Relaxed structures from a DFT study of interstitial Mo in BaTiO3 (P4mm)

They can include metastable forms and reference structures, such as a clean host or a free molecule. Learned potentials proposed many of the starting structures, and made any amorphous part.

A periodic cell (Ba12MoO36Ti12, charge +4, atomic moments summing to 1.9 μB), relaxed in r2SCAN with forces of up to 0.21 eV/Å left:
61
Lattice="-3.972 -7.944 -4.1134 3.972 -7.944 4.1134 -7.944 3.972 4.1134" pbc="T T T"
Mo -3.97 -7.497 -2.461
O -3.965 -9.547 -2.132
O -2.025 -3.976 -2.04
Ti -1.865 -5.84 -1.856
O -2.105 -7.956 -1.761
Ti -6.084 -5.836 -1.832
O -5.826 -7.948 -1.748
O -3.966 -5.944 -1.4
Ba -0.06 -12.018 -0.057
Ba -3.927 -11.893 -0.022
O -5.895 -9.958 0.049
Ba -0.038 -7.982 -0.032
Ba -7.937 -7.929 -0.019
Ba -8.064 -3.907 0.035
O -9.906 -5.933 0.1
Ba -3.956 -3.898 0.097
O -5.939 -1.977 0.095
O -1.976 -1.943 0.077
O -2.032 -9.979 0.205
O -6.097 -5.932 0.156
O -1.851 -5.896 0.15
Ba -3.948 -7.96 0.408
O -1.44 -14.25 0.556
Ti -5.969 -9.942 1.825
Ti -9.867 -5.989 1.934
Ti -1.991 -1.988 1.936
Ti -5.914 -1.923 1.92
Ti -1.985 -9.96 2.017
Ti -1.851 -5.974 2.028
Ti -5.964 -5.87 2.022
O -7.972 -1.953 2.045
O -5.901 -0.009 2.037
O -0.001 -9.971 2.074
O -6.014 -8.053 2.145
O -1.925 -7.917 2.138
O -8.01 -5.938 2.129
O -4.01 -5.932 2.102
O 0.063 -5.942 2.148
O -5.984 -3.972 2.109
O 1.922 -3.962 2.08
O -1.87 -3.889 2.099
O -3.937 -1.946 2.089
O -1.994 -11.923 2.173
O -4.021 -9.974 2.187
Ba -3.95 -3.986 3.938
Ba -3.982 -7.96 4.054
Ba 0.117 -7.934 4.07
O -6.037 -6.024 4.12
O -1.911 -5.976 4.087
O -6.014 -1.937 4.074
Ba -7.911 0.1 4.07
O -6.51 -10.287 4.641
Ti -5.963 -1.989 5.849
O -3.923 -6.125 5.946
Ti -6.095 -6.026 5.933
Ti -1.954 -6.022 5.908
O -6.047 -3.977 5.998
O 0.033 -5.98 6.13
O -1.923 -4.037 6.064
O -4.032 -2.01 6.055
Ba -4.008 -4.218 7.395

A periodic cell (Ba26MoO78Ti26, charge +4, atomic moments summing to 1.9 μB), relaxed in r2SCAN with forces of up to 0.20 eV/Å left:
131
Lattice="11.9159 3.972 0 0 11.9159 -4.1134 3.972 0 12.3402" pbc="T T T"
Ti 2.037 9.909 -2.167
Ti 9.957 9.9 -2.154
Ti 5.99 9.963 -2.154
Ti 9.884 13.879 -2.198
O 11.9 14.284 -2.118
O 1.894 8.006 -2.013
O 5.945 7.967 -2.014
O 11.906 9.927 -1.994
O 3.92 9.988 -2.009
O 7.943 9.965 -2.022
O 5.958 11.947 -2.013
O 10.009 11.997 -2.025
O 7.97 13.954 -2.029
O 1.855 11.908 -1.743
Ba 7.983 4.009 -0.056
Ba 7.929 7.952 -0.054
Ba 3.964 3.993 -0.048
Ba 11.906 7.879 -0.016
Ba 3.957 7.953 -0.045
Ba 3.986 11.885 0.004
Ba 7.941 11.928 -0.047
Ba 11.897 11.936 -0.02
O 5.962 2.008 0.106
O 5.951 5.947 0.082
O 1.971 5.951 0.103
O 5.964 9.915 0.077
O 9.926 9.928 0.087
O 1.943 9.887 0.155
O 9.929 13.868 0.165
O 1.444 1.637 0.535
O 10.458 5.612 0.526
Mo 11.916 4.411 1.653
Ti 5.996 2.01 1.938
Ti 1.925 5.994 1.937
Ti 5.881 5.954 1.927
Ti 5.977 9.897 1.924
Ti 9.904 9.977 1.922
Ti 1.994 9.876 1.983
Ti 9.894 13.906 1.989
O 3.949 1.987 2.062
O 1.984 3.965 2.106
O 5.961 3.969 2.094
O 3.986 5.933 2.071
O 7.973 5.941 2.054
O 1.979 7.905 2.103
O 5.971 7.92 2.062
O 9.929 7.932 2.104
O 3.963 9.896 2.08
O 7.948 9.906 2.06
O 11.916 9.914 2.084
O 5.949 11.905 2.063
O 9.908 11.87 2.11
O 7.916 13.883 2.089
O 11.884 13.852 2.165
Ti 2.113 2.123 2.257
Ti 9.794 6.085 2.25
O 10.049 3.965 2.359
O 11.913 5.975 2.699
Ba 3.979 11.869 3.938
Ba 3.975 7.897 4.04
Ba 4.024 4.03 4.123
Ba 7.941 3.956 4.126
Ba 7.927 7.967 4.096
O 6.005 9.889 4.123
Ba 7.945 11.9 4.051
Ba 11.86 11.888 4.067
O 13.844 13.843 4.14
O 2.092 2.042 4.248
O 5.941 1.996 4.196
O 5.989 5.966 4.211
Ba 11.893 8.037 4.208
O 13.891 9.928 4.221
O 9.867 13.89 4.249
O 9.812 5.999 4.273
O 9.908 9.93 4.253
Ba 11.901 3.924 4.522
Ti 6.027 9.828 5.944
Ti 5.98 1.974 6.036
Ti 5.987 5.939 6.049
O 3.972 9.762 5.972
O 6.019 11.946 6.037
Ti 13.785 13.785 5.951
Ti 13.947 5.981 6.116
Ti 13.909 9.915 6.057
Ti 9.917 9.986 6.091
Ti 9.877 13.921 6.078
O 3.966 2.005 6.233
O 5.954 3.991 6.191
O 13.914 3.989 6.243
O 3.963 5.994 6.205
Ti 9.906 6.036 6.154
O 11.885 5.99 6.219
O 5.994 7.949 6.191
O 13.898 7.976 6.223
O 7.926 9.927 6.198
O 11.892 9.949 6.24
O 9.881 11.929 6.241
O 13.847 11.919 6.197
O 11.887 13.889 6.178
O 9.882 3.953 6.264
O 7.917 5.969 6.269
O 9.896 7.947 6.26
Ba 3.952 11.692 7.377
O 5.982 2.028 8.22
Ba 3.979 4.015 8.16
Ba 7.945 4.003 8.189
Ba 11.865 3.962 8.21
O 13.864 6.017 8.214
Ba 3.972 7.948 8.152
Ba 7.926 7.965 8.215
Ba 11.886 7.99 8.197
Ba 7.874 11.946 8.193
Ba 11.903 11.914 8.187
O 9.927 5.978 8.341
O 5.943 9.979 8.329
O 9.891 9.963 8.347
O 13.888 13.95 8.303
O 5.935 5.968 8.371
O 13.912 9.944 8.36
Ti 5.951 1.994 9.999
Ti 13.877 5.968 9.999
O 13.814 4.006 10.14
O 3.961 1.996 10.175
Ti 5.926 5.942 10.196
Ti 9.903 5.984 10.194
O 5.934 3.954 10.346
O 9.926 3.988 10.331
O 7.933 5.983 10.329
O 11.959 5.993 10.348
O 13.908 7.933 10.344
O 7.885 2.019 10.373

A periodic cell (Ba12MoO36Ti12, charge +3, atomic moments summing to 2.8 μB), relaxed in r2SCAN with forces of up to 0.31 eV/Å left:
61
Lattice="-3.972 -7.944 -4.1134 3.972 -7.944 4.1134 -7.944 3.972 4.1134" pbc="T T T"
Mo -3.673 -7.629 -2.321
Ti -6.037 -5.858 -2.189
O -3.887 -9.7 -2.077
O -5.73 -7.858 -2.045
Ti -1.817 -5.791 -1.868
O -1.831 -8.049 -1.786
O -4.082 -5.789 -1.782
Ba -3.937 -11.864 -0.082
Ba -7.896 -7.902 -0.081
O -5.893 -9.866 0.004
Ba -8.006 -3.926 -0.018
Ba -3.995 -3.935 0.023
O -1.954 -1.953 0.03
O -1.951 -13.873 0.096
O -9.883 -5.916 0.08
O -1.942 -5.903 0.074
O -5.93 -1.958 0.097
O -1.99 -9.973 0.177
O -6.003 -5.956 0.176
Ba -3.973 -7.917 0.449
Ti -5.98 -9.926 1.792
Ti -9.816 -6.019 1.914
Ti -1.986 -1.995 1.88
Ti -5.92 -1.916 1.928
Ti -1.994 -9.992 1.981
Ti -1.93 -5.962 2.026
Ti -5.998 -5.872 1.984
O 0.035 -5.893 2.042
O -5.893 0.021 2.033
O -3.956 1.978 2.049
O -2.029 -11.889 2.144
O 0.021 -9.97 2.071
O -9.929 -7.925 2.054
O -1.924 -7.879 2.11
O -7.919 -5.998 2.12
O -3.911 -5.9 2.11
O -5.953 -3.941 2.095
O -1.892 -3.866 2.056
O -7.911 -1.916 2.058
O -3.894 -1.911 2.052
O -3.993 -9.936 2.16
O -5.953 -8.029 2.17
Ba 0.056 -7.928 4.022
Ba -3.964 -3.954 3.962
Ba -7.924 -8.033 4.063
Ba -3.955 -7.927 4.073
O -5.984 -5.985 4.142
O -1.904 -5.937 4.091
Ba -7.924 -3.982 4.112
O -5.961 -1.912 4.115
Ba -7.88 0.111 4.065
O -6.384 -10.356 4.656
Ti -1.949 -5.973 5.943
Ti -5.993 -1.936 5.933
Ti -6.061 -5.986 5.955
O -3.904 -6.047 6.005
O -6.046 -3.954 6.022
O -1.934 -3.973 6.071
O -3.967 -1.962 6.056
O -5.928 -7.919 6.16
Ba -4.07 -4.084 7.458
